TaTe<sub>4</sub> (tantalum tetratelluride) (space group P4/mcc), (110)-oriented surface, film thickness 18.8 Å
functional: HSEsol
work function: 3.8 eV

CoCuGaAs (space group Pmn21), (010) surface, 11.5 Å film
functional: RPBE
remark: doubtful: it includes the strain energy of another functional's geometry
surface energy: 1.5 J/m2

Gd<sub>2</sub>O<sub>3</sub> (gadolinium oxide) (space group Ia-3), Cl<sub>O</sub>, 1 in every 24 substituted
functional: r2SCAN+D4
net spin moment of the cell: 113 μB
largest spin moment on one atom: 6.885 μB

K2RhF6 (space group P-3m1), (10-10) surface, 4.9 Å film
functional: PBEsol
computed band gap: 0.0 eV

ZrPtSe<sub>4</sub> (space group P2/m), 2D form, 4 monolayers
functional: PBE+D3(BJ)
remark: doubtful: the cells may differ in a second way, such as a distortion that only some of them made, so their differences needn't come from the stated change
ionization potential: 5.0 eV

ilmenite nickel titanate (space group R-3)
functional: PBEsol
remark: not the ground state
volume: 10 Å³/atom
observed: volume 10.08 Å³/atom (diffraction)

(110)-oriented CsCl-type LiPb surface, film thickness 17.6 Å
functional: PBEsol
remark: doubtful: it includes the strain energy of another functional's geometry
surface energy: 0.6 J/m2

HfReSi (space group P31m), neutral V<sub>Si</sub> (9-fold site), cell size N<sub>atoms</sub> = 27
functional: r2SCAN
density of states within about 0.4 eV of the Fermi level: 0.408 states/eV per atom

AgBr (silver bromide) (space group F-43m)
functional: LDA
volume: 27 Å³/atom
observed: AgBr (Fm-3m): volume 24.07 Å³/atom (diffraction)

(100)-oriented E-phase TiNiSi surface, film thickness 6.1 Å
functional: PBEsol
mean distance to the nearest neighbour: 2.331 Å
distance between the film's outermost nuclei: 5.708 Å
shortest distance between two atoms: 2.210 Å

Hf4Se3S5 (space group Cm)
functional: PBE
remark: doubtful: it includes the strain energy of another functional's geometry
formation energy: -1.6 eV/atom

NbW2MoSe8 (space group Pmm2), neutral Mo interstitial, 24-atom cell, from the pure elements
functional: PBE
remark: doubtful: it includes the strain energy of another functional's geometry
formation energy: 2.1 eV